compound	space group	system	functional	average volume per atom [Å³/atom]	experiment
RbLaO2	R3m	-	PET-MAD-S 1.6 (machine-learned potential)	19.8	RbLaO2 (R-3m): volume = 19.82 Å³/atom (diffraction)
Al2BAs3	Imm2	+0.5% biaxial strain in the (100) plane	DFT-HSE06	19.6	-
Cs3SbTe3	R3m	-	DFT-PBEsol	45.1	-
Rb2CsKAg4Se4	C2/m	-	PET-OMat-S (machine-learned potential)	31.2	-
orthorhombic tridymite (SiO2)	C222_1	-	Vashishta (force field)	14.4	volume = 15.08 Å³/atom (diffraction)
SnGeAs2Se2	Pnna	-	DFT (LDA)	25.7	-
ScGa2Al2N5	R3m	-	TM	11.6	-
Nb4Rh4SbAs3	P-43m	-	DFT-HSE06	17.9	-